Within PBEsol, YBiV2O8 (I-4m2) is found to have a volume of 13.7 Å³/atom.
monoclinic Fe5 Ni7 (C2/m) was studied in r²SCAN, where its volume equals 11.1 Å³/atom.
tetragonal Br7 Mn2 Rb3 (I4/mmm) was studied in HSE06 (remark: not the ground state), where its volume equals 33.6 Å³/atom.
triclinic B1 Ga2 In1 N1 P3 (P1) was studied in PBEsol, where its volume equals 16.4 Å³/atom.
Within LDA, α-Sr2CrO4 (I4/mmm) is found to have a volume of 12.3 Å³/atom. When Sr2CrO4 (Pna21) is measured, the volume is 14.80 Å³/atom (diffraction).
Within r2SCAN+rVV10, CaVCrB6 (Imm2) is found to have a volume of 9.3 Å³/atom.
Within HSE06+D3, monoclinic Bi3 Sb1 Se2 Te4 (Cm) is found to have a volume of 32.0 Å³/atom.
Within PBEsol, trigonal Mg2 Pd3 Sn1 (P-3m1) is found to have a volume of 16.1 Å³/atom.